First-principles data

cubic BaTiO3 (Pm-3m), +2.25% shear strain between [110] and [001] by PET-OMAD-S (machine-learned potential) (remark: without LO-TO splitting) -> top optical phonon 463 cm⁻¹ [experiment: unstrained BaTiO3 (P4mm): highest zone-centre phonon = 515 cm⁻¹ (single crystal, Raman)]
Sb<sub>4</sub>Se<sub>3</sub>Te<sub>3</sub> (C2/m, #12) by PBEsol -> lattice constant a 20.04 Å, lattice constant b 4.140 Å, lattice constant c 7.120 Å, density 6.254 g/cm³, mean distance to the nearest neighbour 2.871 Å, β of the conventional cell 95.69 °
WCrN2 (P-3m1) by PBE -> energy of formation -0.3 eV per atom
RbCl (rubidium chloride) (P6<sub>3</sub>/mmc, #194) by WC (remark: without LO-TO splitting) -> top optical phonon 126 cm⁻¹ [experiment: RbCl (Fm-3m): highest zone-centre phonon = 118 cm⁻¹ (film, far-infrared transmission)]
cubic boron arsenide, under biaxial strain of -0.5% in the (001) plane by PBE -> density 5.135 g/cm³, mean distance to the nearest neighbour 2.080 Å, shortest distance from B to its first shell of neighbours 2.080 Å, longest distance from B to its first shell of neighbours 2.080 Å, strain normal to the (001) plane 0.243 % [experiment: unstrained BAs (zincblende, F-43m): density = 5.22 g/cm³ (300 K)]
In<sub>2</sub>Ga<sub>3</sub>As<sub>5</sub> (R3m, #160) by PBEsol -> energy of formation -0.2 eV per atom
Rb<sub>2</sub>Te (rubidium telluride) (P6<sub>3</sub>/mmc, #194) by GW (G0W0 from PBE) -> calculated band gap 3.0 eV [experiment: Rb2Te (phase not stated): band gap = 3.3 eV]
Al2SeS (P-3m1), P3m1 order with 0% unlike pairs by PBE+D3(BJ) -> energy relative to the P-6m2 order with 33% unlike pairs -0.227 meV/atom
Sc<sub>3</sub>InGaN<sub>5</sub> (Cm, #8), under biaxial strain of +2.4% in the (001) plane by r2SCAN -> calculated smallest direct gap 1.748 eV
Sc<sub>8</sub>AlBN<sub>10</sub> (R-3m, #166) by HSE06 -> calculated smallest direct gap 2.175 eV
Al<sub>2</sub>O<sub>3</sub> (aluminum oxide) (P3<sub>1</sub>21, #152) by PBEsol (remark: without LO-TO splitting) -> top optical phonon 960 cm⁻¹ [experiment: Al2O3 (corundum, R-3c): highest zone-centre phonon = 751 cm⁻¹ (ceramic, Raman backscattering)]
Mn<sub>2</sub>CoB<sub>2</sub>O<sub>6</sub> (Pnnm, #58) by PBE+U -> largest spin moment on one atom 4.640 μB
GaAl2Sb3 (P3m1), at 4 GPa by WC -> calculated smallest direct gap 0.728 eV
MgCd4Te5 (Imm2), +3.6% biaxial strain in the (010) plane, other dimensions held by PBE -> mean in-plane stress, positive in tension 2.480 GPa
WC-type MoN (P-6m2) by AM05 (remark: doubtful: it includes the strain energy of another functional's geometry) -> energy of formation -0.4 eV per atom [experiment: MoN (phase not stated): formation enthalpy = -70 kJ/mol]
Cu<sub>2</sub>TlTe<sub>2</sub> (I4/mmm, #139), under biaxial strain of +0.5% in the (001) plane by PBE -> volume 26 Å³ per atom
LaLuO<sub>3</sub> (lanthanum lutetium oxide) (C2/m, #12) by HSE06@PBE -> calculated band gap 5.7 eV [experiment: LaLuO3 (Pnma): optical gap = 5.6 eV (at an unstated temperature, on a single crystal)]
SrAgSF (P4/nmm, #129), under uniaxial strain of -2.4% in the [001] direction by PBEsol (remark: without LO-TO splitting) -> top optical phonon 311 cm⁻¹
In3GaAl2N6 (Cm) by MACE-MPA-0 (machine-learned potential) -> bulk modulus 135 GPa
BaCaZr<sub>2</sub>O<sub>6</sub> (P4/mmm, #123) by MACE-MPA-0+D3(BJ) (machine-learned potential) -> volume 15 Å³ per atom
RuNiAl<sub>2</sub> (Cmmm, #65), under uniaxial strain of +1% in the [100] direction by PBEsol -> lattice constant a 5.795 Å, lattice constant b 11.53 Å, lattice constant c 3.015 Å, density 7.046 g/cm³, mean distance to the nearest neighbour 2.512 Å, shortest distance from Ni to its first shell of neighbours 2.511 Å
RuAl (P-6m2), on the lattice of RuIr by PBE (remark: doubtful) -> mean Fermi velocity 4.957 10⁵ m/s
Pb<sub>3</sub>GeSn<sub>2</sub> (Cm, #8) by r2SCAN -> volume 36 Å³ per atom
SnSi<sub>2</sub>O<sub>6</sub> (C2, #5), under biaxial strain of -1.2% in the (100) plane by PBEsol -> lattice constant a 9.287 Å, lattice constant b 4.812 Å, lattice constant c 5.618 Å, density 3.583 g/cm³, mean distance to the nearest neighbour 1.661 Å, shortest distance from O to its first shell of neighbours 1.622 Å
ScPb<sub>2</sub>BiO<sub>6</sub> (Fm-3m, #225), same cell size and shape as ScPb<sub>2</sub>TaO<sub>6</sub> by PBE -> calculated band gap 2.2 eV
NbTa2ReTe8 (P3m1) by optB88-vdW -> volume 28 Å³ per atom
CrGaS2Cl2, sheet, on the lattice of CrGaS2Br2 by PBEsol+U -> largest spin moment on one atom 3.229 μB
Sc<sub>2</sub>InGaO<sub>6</sub> (P-3m1, #164), +1.5% strain along [0001], no Poisson relaxation by PBE -> static permittivity 37
Pb<sub>2</sub>HfSnO<sub>6</sub> (I4mm, #107), under an applied pressure of 6 GPa by PBEsol -> lattice constant a 5.724 Å, lattice constant c 8.150 Å, density 10.04 g/cm³, mean distance to the nearest neighbour 2.123 Å
Pd3As2Se2 (C2/m) by optB88-vdW -> density of states within about 0.4 eV of the Fermi level 0.380 states/eV per atom
CoMoGe<sub>2</sub> (P2<sub>1</sub>, #4), under uniaxial strain of +1% in the [010] direction by PBEsol -> lattice constant a 4.803 Å, lattice constant b 4.760 Å, lattice constant c 4.824 Å, density 9.038 g/cm³, mean distance to the nearest neighbour 2.408 Å, shortest distance from Co to its first shell of neighbours 2.357 Å
TiVO<sub>4</sub> (Pmn2<sub>1</sub>, #31) by PBE -> energy of formation -2.6 eV per atom